Calculated properties

DFT-r2SCAN gives hexagonal ordered Ti3Ga0.5Al0.5 (P-6m2) a bulk modulus of 117 GPa.
DFT-r2SCAN predicts that orthorhombic BaCu4As2 (Cmmm) has a bulk modulus of 69 GPa.
DFT-r2SCAN gives monoclinic Co5Ir2 (C2/m) a bulk modulus of 226 GPa.
r²SCAN+U+rVV10 gives monoclinic FrTiBr3 (C2/m) a bulk modulus of 18 GPa.
DFT-r2SCAN predicts that hexagonal HoCuGe (P6_3/mmc) has a bulk modulus of 100 GPa.
r²SCAN+rVV10 gives chalcopyrite lithium selenoindate a bulk modulus of 36 GPa.
DFT-r2SCAN predicts that tetragonal SrIrPdSn2 (P4/nmm) has a bulk modulus of 95 GPa.
r²SCAN+rVV10 predicts that rhombohedral ordered Sn0.25Ge0.75Te (R3m) has a bulk modulus of 34 GPa. As measured, Sn0.25Ge0.75Te (alloy, R3m) has a bulk modulus of 34 GPa (resonant ultrasound spectroscopy at room temperature).
r²SCAN+U gives trigonal BaFeRuO6 (P312) a bulk modulus of 79 GPa.
DFT-r2SCAN gives Sc6SbP3S2 (C2/m) a bulk modulus of 94 GPa.
DFT-r2SCAN predicts that rhombohedral CaNi2Si (R-3m) has a bulk modulus of 91 GPa.
DFT-r2SCAN predicts that A15 V3As has a bulk modulus of 208 GPa.
DFT-r2SCAN gives half-Heusler ThPtSn a bulk modulus of 117 GPa.
DFT-r2SCAN gives triclinic PtSi4P4 (P1) a bulk modulus of 107 GPa.
DFT-r2SCAN gives monoclinic Ca2AgO3 (C2/m) a bulk modulus of 108 GPa.
DFT-r2SCAN gives Pd4Zn2GaSn (P4/mmm) a bulk modulus of 152 GPa.